Calculated properties

When TaMo7 [Cmmm] is calculated with PBEsol, the formation energy per atom is -0.1 eV per atom.
We ran PET-OMat-S (machine-learned potential) on V6Mn4CoPd [I4/mmm] and found that its lowest zone-center optical phonon frequency (negative if imaginary) is 93.47 1/cm.
We ran LDA on AuRu₂Sc₃ [P4/mmm] and found that its mean density of states in a window of roughly ±0.2 eV centred on EF is 0.404 states/eV per atom.
When BrHTeZr [R3m] is calculated with HSE06+D3, the calculated band gap is 2.1 eV.
We ran PET-OMat-S (machine-learned potential) on Ag₂Co₃PtSc₂ [Fmmm] and found that its B0 is 126 GPa.
When chalcopyrite MgP₂Si (uniaxial [110] strain of +1%) is calculated with AM05, the calculated minimum vertical band gap is 1.191 eV. In experiments on unstrained MgP2Si (chalcopyrite, I-42d), the band gap is 2.34 eV (UV-vis-NIR transmittance).
When C₄Si₃Ti [P3m1] is calculated with PBEsol, the formation energy per atom is -0.2 eV per atom.
When Cu₃HfS₄ [P4̄3m] is calculated with PBEsol, the resistivity ρ at 300 K is 102 μΩ cm.
We ran rVV10 on Ge₂SbScSe₅ [P3m1] and found that its second-order elastic constant C33 is 37.73 GPa, its second-order elastic constant C44 is 19.06 GPa and its polycrystalline Poisson's ratio ν (Hill average) is 0.277.
When Mg₃Se₂Te₃Zn₂ [Imm2] (lattice parameters set to Cd₃Zn₂Se₂Te₃ values) is calculated with mBJ, the calculated band gap is 2.7 eV.
When Au₂GeS₄Zn [I4̄2m] is calculated with rev-vdW-DF2, the mean atomic volume is 22 Å³ per atom.
When Pb2BiNbO6 [C2/m] is calculated with PBEsol, the direction-averaged hole mass mh (harmonic mean) is 0.485 mₑ, the Hill-averaged shear modulus GH is 33.22 GPa, the E_VRH is 91.48 GPa, the polycrystalline Poisson's ratio ν (Hill average) is 0.377 and the longitudinal sound velocity vl (polycrystalline) is 4.298 km/s.
We ran r²SCAN on CdMg₃O₄ [Pmm2] (remark: without LO-TO splitting) and found that its highest phonon wavenumber at q = 0 (without LO–TO splitting) is 620 1/cm.
We ran LDA on Ag₃Ir₂ [R3̄m] and found that its mean density of states in a window of roughly ±0.2 eV centred on EF is 0.915 states/eV per atom.
We ran HSE06 on Sn2Ge3Se6 [C2] and found that its mean atomic volume is 26 Å³ per atom.
We ran r²SCAN on Ba₂InO₆P [Fm3̄m] ((001)-plane biaxial strain: +1.5%) and found that its mean atomic volume is 13 Å³ per atom.
When Ir₃Zn [P6̄m2] is calculated with MACE-MPA-0 (machine-learned potential), the formation energy per atom is 0.0 eV per atom.
When MgBeSbH [P3m1] is calculated with LAK, the mean density of states in a window of roughly ±0.2 eV centred on EF is 0.108 states/eV per atom.
When HgO₅Zn₄ [I4/m] is calculated with LDA, the mean atomic volume is 10 Å³ per atom.
We ran PBEsol on AlIn₃P₂Sb₂ [Pm] and found that its formation energy per atom is -0.2 eV per atom.
We ran r²SCAN on Cu₄MgTi [Cmmm] and found that its lowest zone-center optical phonon frequency (negative if imaginary) is 27.83 1/cm.
We ran r2SCAN-L on Ga5B3N6As2 [P3m1] and found that its mean density of states in a window of roughly ±0.4 eV centred on EF is 0.070 states/eV per atom.
When MgO₃Zn₂ [I4/mmm] (under 1.5 GPa) is calculated with DD-RSH-CAM, the calculated minimum vertical band gap is 5.629 eV. In experiments on MgO3Zn2 (alloy, P63mc), the band gap is 3.99 eV (film, optical transmission).
When GeIrPt [F4̄3m] is calculated with r²SCAN, the formation energy per atom is -0.3 eV per atom.
When CuSiSr₂ [Amm2] is calculated with PBEsol+SOC, the mean density of states in a window of roughly ±0.2 eV centred on EF is 0.584 states/eV per atom and the average Fermi velocity is 3.505 10⁵ m/s.
When Cs4Mg2Cd2As3P [Fmm2] is calculated with HSE06, the formation energy per atom is -0.6 eV per atom.
When HfMgB4 [P6/mmm] (1 + 1 superlattice) is calculated with OFR2, the formation energy per atom is -0.6 eV per atom.
We ran PET-MAD-S 1.6 (machine-learned potential) on Ge₂Si₂TaW [C2/m] and found that its formation energy per atom is -0.1 eV per atom.
We ran HSE06 on RuTa₂ [Fmmm] and found that its mean atomic volume is 16 Å³ per atom.
We ran r²SCAN on chalcopyrite CdSiAs2 [I-42d] (+1.5% shear strain between [110] and [001]) and found that its calculated band gap is 1.1 eV. When unstrained CdSiAs2 (chalcopyrite, I-42d) is measured, the band gap is 1.55 eV (298 K, direct).
We ran PBEsol on Ag2CdGeTe2Se2 [C2] (-0.75% biaxial strain in the (100) plane) and found that its E_strained − E_unstrained is 0.411 meV atom⁻¹ and its mean in-plane stress σ∥ (positive = tensile) is -0.313 GPa.
When white tin (Sn) ((110)-plane biaxial strain: -2%) is calculated with PBEsol+D3(BJ), the mean density of states in a window of roughly ±0.2 eV centred on EF is 0.436 states/eV per atom, the average Fermi velocity is 13.47 10⁵ m/s, the directionally averaged bare plasma frequency is 9.522 eV, the bulk resistivity × MFP, directional mean is 7.988 10⁻¹⁶ Ω m², the E_strained − E_unstrained is 7.925 meV atom⁻¹ and the mean in-plane stress σ∥ (positive = tensile) is -2.388 GPa.